HfZrC2 (P4/mmm) was studied in DFT-PBE, where its density of states N(E) averaged over approximately E_F ± 0.2 eV equals 0.137 states/eV per atom.

ZrTi2 (P6/mmm) (+0.5% biaxial strain in the (0001) plane) was studied in DFT-PBEsol, where its unit-cell parameter a equals 4.677 Å, its c-axis length equals 2.962 Å, its ρ equals 5.532 g/cc, its average nearest-neighbor distance ⟨d_NN⟩ equals 2.788 Å, its distance from titanium to the closest atom in its first coordination shell equals 2.700 Å and its distance from titanium to the furthest atom in its first coordination sphere equals 3.080 Å.

Within rVV10, GeBi2Te4 (R-3m) is found to have a hole effective mass (harmonic mean over directions) of 0.106 mₑ, a G_Hill of 21.72 GPa, a modulus of elasticity (Hill average) of 54.02 GPa, an elastic constant C11 of 72.14 GPa and an elastic constant C12 of 17.89 GPa.

Within GFN1-xTB (tight binding), Ge2Si (Imm2) is found to have a volume of 24 Å3/atom.

NiZnSn8 (C222) was studied in DFT-PBEsol, where its density of states N(E) averaged over approximately E_F ± 0.2 eV equals 0.498 states/eV per atom.

A 2D slab of cadmium(II) chloride (isotropic in-plane strain of -0.8%) was studied in LAK, where its elastic strain energy equals 0.987 meV per atom and its mean in-plane 2D stress (positive = tensile) equals -0.323 N/m.

Al2PSb (P-4m2) (+1.2% [100] uniaxial strain) was studied in PBE+D3 (remark: without LO-TO splitting), where its highest phonon wavenumber at q = 0 (without LO–TO splitting) equals 380 cm^-1.

Within PBE+D3, a 2D slab of arsenic (isotropic in-plane strain of -2%) is found to have a mean in-plane 2D stress (positive = tensile) of -1.581 N/m.

Mg7PbSe6Te2 (Amm2) was studied in DFT-PBEsol, where its heat of formation equals -1.0 eV per atom.

Within r2SCAN+D3(BJ), Nb4VSe8 (P63/mmc) (at a pressure of 8 GPa) is found to have a density of states N(E) averaged over approximately E_F ± 0.4 eV of 0.327 states/eV per atom, a spin polarisation near the Fermi level of 17.47 % and a maximum spin magnetic moment on a single atom of 1.712 Bohr magnetons.

Mg3SSeTe (P3m1) was studied in DFT-PBEsol, where its heat of formation equals -1.1 eV per atom.

Co4TiAl3 (Im-3m) was studied in EAM (force field), where its volume equals 13 Å3/atom.

Within optB88-vdW, AsFeO2S (Pmm2) is found to have a density of states N(E) averaged over approximately E_F ± 0.2 eV of 0.379 states/eV per atom, a spin polarisation near the Fermi level of 33.19 % and a maximum spin magnetic moment on a single atom of 2.239 Bohr magnetons.

Within LAK, cadmium metastannate (C2/m) (remark: doubtful) is found to have a hole effective mass (harmonic mean over directions) of 2.234 mₑ.

Zr5AlSb3 (P63/mcm) was studied in DFT-PBE, where its density of states N(E) averaged over approximately E_F ± 0.4 eV equals 0.489 states/eV per atom.

Within DFT-r2SCAN, HfTi2V2N5 (R-3m) is found to have a heat of formation of -1.6 eV per atom.

GaAlP2 (P3m1) (+1.6% uniaxial strain along [0001]) was studied in revPBE, where its volume equals 22 Å3/atom.

TaNO (C2/m) was studied in DFT-PBEsol, where its distance from oxygen to the closest atom in its first coordination shell equals 1.912 Å and its distance from oxygen to the furthest atom in its first coordination sphere equals 1.978 Å.

cubic lead titanium oxide (Pm-3m) (starting symmetry: Pmmm) was studied in DFT-PBE, where its volume equals 13 Å3/atom. In experiments on PbTiO3 (P4mm), the volume is 12.68 Å³/atom (298 K, diffraction).

Within PET-MAD-S 1.6 (machine-learned potential), Ti2SiGe (Pmmm) is found to have a min. optical phonon freq. at Γ (imag. as negative) of 98.54 cm^-1.

BaGa2 (P6/mmm) (on the lattice of CaGa2) was studied in DFT-PBEsol (remark: doubtful), where its density of states at the Fermi energy equals 1.299 states/eV per atom.

Within HSE06@PBE, SnHfO2S (P4/mmm) is found to have a computed minimum direct energy gap of 1.253 eV.

SbPbAsO6 (P312) was studied in MACE-MPA-0 (machine-learned potential), where its volume equals 14 Å3/atom.

Within r2SCAN+SOC, NiAs-type nickel bismuthide (+2% strain along the [0001] axis, no transverse cell relaxation) is found to have a density of states N(E) averaged over approximately E_F ± 0.2 eV of 0.668 states/eV per atom, an average electron speed at the Fermi level of 5.253 10⁵ m/s, an elastic strain energy of 3.119 meV per atom and a σ (uniaxial, tension positive) of 2.538 GPa.

Within WC, a 2D slab of gallium monosulfide (isotropic in-plane strain of -1.2%) is found to have an electron affinity of 3.5 eV.

TaW2Mo (C2/c) was studied in DFT-r2SCAN, where its ρ equals 16.39 g/cc, its average nearest-neighbor distance ⟨d_NN⟩ equals 2.762 Å, its unit-cell parameter a equals 6.397 Å, its b-axis lattice constant equals 9.007 Å, its c-axis length equals 5.540 Å and its β angle of the conventional unit cell equals 125.1 °.

ZnAl2GeO6 (P-6m2) was studied in r2SCAN+D3(BJ), where its density of states N(E) averaged over approximately E_F ± 0.2 eV equals 0.070 states/eV per atom.

Within DFT-PBE, CoNiGeSi (P21) is found to have a heat of formation of -0.3 eV per atom.

Pb3ZrTi2O9 (P4mm) (-1% equibiaxial strain in (001)) was studied in DFT-HSE06, where its computed bandgap equals 2.9 eV.

Pb4SSe3 (R-3m) (+1% [11-20] uniaxial strain) was studied in GFN1-xTB (tight binding), where its volume equals 25 Å3/atom.

Ag2FI (R-3m) was studied in PET-MAD-S 1.6 (machine-learned potential) (remark: doubtful: it relaxed to a cell whose proportions differ from the given one's by over 8%), where its G_Hill equals 9.63 GPa, its modulus of elasticity (Hill average) equals 27.15 GPa, its elastic constant C11 equals 76.99 GPa, its elastic constant C12 equals 57.87 GPa, its elastic constant C13 equals 44.29 GPa and its elastic constant C33 equals 45.09 GPa.

Within DFT-PBE, Si3P4 (P63/m) is found to have a volume of 22 Å3/atom.